First-principles data

Within HSE06, SnHf$_2$SiO$_8$ [Immm, No. 71] is found to have a computed minimum direct energy gap of 3.842 eV and a hole effective mass (harmonic mean over directions) of 1.550 m0.

Within HISS, AcLuSe$_3$ [Cmcm, No. 63] is found to have a computed minimum direct energy gap of 2.231 eV, a hole effective mass (harmonic mean over directions) of 0.419 m0, a G$_{Hill}$ of 34.43 GPa, a Hill Young's modulus E$_H$ of 88.14 GPa, an isotropic Poisson ratio (VRH) of 0.280 and a speed of sound (longitudinal, polycrystalline) of 3.852 km/s.

Experimentally, unstrained Si3N4 (Fd-3m) has a band gap of 4.85 eV (powder, soft X-ray emission and absorption). Within r2SCAN+rVV10, beta-Si3N4 [P63/m] (+1% biaxial strain in the (0001) plane) is found to have a computed minimum direct energy gap of 5.242 eV.

Zn2PAt [I-42d] was studied in PBEsol, where its computed minimum direct energy gap equals 1.179 eV.

Ba2C3 [Pnnm] was studied in DD-RSH-CAM+SOC, where its computed minimum direct energy gap equals 1.858 eV.

Within HSE06, AlSbO4 [P2/c] is found to have a computed minimum direct energy gap of 4.321 eV.

Within HSE06, ordered Sn$_{0.5}$Ge$_{0.5}$O$_2$ [I4$_1$md, No. 109] is found to have a computed minimum direct energy gap of 3.084 eV.

Within MS-PBEl, Mg$_5$ZnO$_6$ [P-3m1, No. 164] is found to have a computed minimum direct energy gap of 3.924 eV.

SnMgSe2 [P63mc] (+1.6% uniaxial strain along [1-100]) was studied in HSE06, where its computed minimum direct energy gap equals 2.054 eV.

CsBaSb [P4/nmm] was studied in PBEsol, where its computed minimum direct energy gap equals 1.002 eV.

As measured, BeSe (F-43m) has a smallest direct gap of 5.5 eV (zincblende, direct gap at zone centre). zinc-blende BeSe [F-43m] was studied in GW (G0W0@HSE06), where its computed minimum direct energy gap equals 6.112 eV.

Measurements on In0.25Ga0.75N (alloy, P63mc) find a band gap of 2.55 eV (film, 105 nm, 295 K, optical transmission). ordered In$_{0.25}$Ga$_{0.75}$N [Pmm2, No. 25] was studied in PBEsol, where its computed minimum direct energy gap equals 0.861 eV.